## ordered Mg0.5Zn0.5O (space group No. 122), +1.5% biaxial strain in the (001) plane, other dimensions held
DFT-HSE06 results
calculated band gap: 3.59 eV
experimental value: Mg0.5Zn0.5O (alloy, P63mc): band gap = 4.5 eV (film)